* AlSb: r²SCAN cell volume per atom 29.4 Å³ per atom [expt.: volume 28.86 Å³/atom (diffraction)]
* GeSi5 (I-4m2): GGA-PBE cell volume per atom 20.9 Å³ per atom
* rock-salt SrTe, +2% uniaxial deformation along [111], cell otherwise fixed: GGA-PBE lowest optical-branch frequency at the BZ center (negative for an imaginary mode) 105.5 cm⁻¹, direction-averaged optical dielectric constant 5.886, polarization-averaged long-wavelength refractive index 2.426, optical anisotropy Δn (ne − no) 0.009 [expt.: unstrained SrTe (Fm-3m): refractive index 2.408 (at 589 nm)]
* trigonal AgNiGaF6 (P-31c): PBE+U formation energy -2.30 eV atom⁻¹
* Ba2ZrTiO6 (P4/mmm), +1% uniaxial strain along [001]: r2SCAN+rVV10 (remark: doubtful) directional harmonic mean hole mass ⟨1/mh*⟩⁻¹ 1.256 m₀
* rhombohedral SnSi3 (R3m): HSE06 calculated Eg (direct) 0.978 eV
* cubic BaMoO3: r²SCAN density of states within about 0.2 eV of the Fermi energy 0.367 states/eV per atom
* tetragonal Cs2RbTaSe8 (I-42m): HSE06@PBE calculated Eg (direct) 1.943 eV
* monoclinic HfGeO4 (P2/c): SevenNet-l3i5+D3(BJ) (machine-learned potential) bulk modulus B0 176 GPa [expt.: HfGeO4 (I41/a): bulk modulus 242 GPa (high-pressure angle-dispersive powder X-ray diffraction)]
* In2PAs (F-43m): GFN1-xTB (tight binding) cell volume per atom 27.2 Å³ per atom
* SbB5N6 (R32): GFN1-xTB (tight binding) (remark: without LO-TO splitting) highest optical phonon frequency at Γ 1526 cm⁻¹
* trigonal InB2AlN4 (P3m1): optB88-vdW formation energy -0.56 eV atom⁻¹
* trigonal CoAgNi (P3m1), -2.25% axial strain in the [0001] direction: GGA-PBEsol (remark: doubtful) calculated band-gap energy 0.00 eV
* tetragonal Ca2Sb (I4/mmm): GGA-PBE cell volume per atom 32.0 Å³ per atom [expt.: Ca2Sb (I4mm): volume 30.04 Å³/atom (diffraction)]
* tetragonal Cd2SSe (P-4m2): AM05 directional harmonic mean hole mass ⟨1/mh*⟩⁻¹ 0.245 m₀, G_Hill 16.76 GPa, VRH Young's modulus 46.02 GPa, C33 71.72 GPa, C44 25.17 GPa
* rhombohedral Al2PCl (R-3m): GGA-PBE cell volume per atom 19.8 Å³ per atom
* trigonal CoPd3Cu2Sn6 (P-3m1), -2% axial strain in the [0001] direction: GGA-PBEsol ΔE vs. the undeformed cell 2.862 meV/atom, axial stress under uniaxial loading (tensile positive) -2.811 GPa
* tetragonal PbSn (P4/mmm): WC cell volume per atom 30.1 Å³ per atom
* PaIr3 (Pm-3m), -1.2% biaxial strain in the (001) plane: PET-MAD-S 1.6 (machine-learned potential) lowest optical-branch frequency at the BZ center (negative for an imaginary mode) 81.35 cm⁻¹
* anti-CdCl2-type Cs2O (R-3m), (0001) biaxial strain, ε = +2%: GGA-PBEsol ΔE vs. the undeformed cell 2.019 meV/atom, mean in-plane stress σ∥ (positive = tensile) 0.504 GPa
* rhombohedral Cd5Hg3S7Se (R3m), +3% axial strain in the [0001] direction: PET-OMat-S (machine-learned potential) cell volume per atom 27.2 Å³ per atom
* beta-InSe, (0001) biaxial strain, ε = +0.8%: PBE+D3(BJ) ΔE vs. the undeformed cell 0.849 meV/atom, mean in-plane stress σ∥ (positive = tensile) 0.577 GPa
* T′-La4Ni3O8, (001) biaxial strain, ε = +1%: GGA-PBE cell volume per atom 14.0 Å³ per atom [expt.: unstrained La4Ni3O8 (I4/mmm): volume 13.72 Å³/atom (diffraction)]
* rhombohedral BiSb (R3m): MACE-MPA-0 (machine-learned potential) bulk modulus B0 33 GPa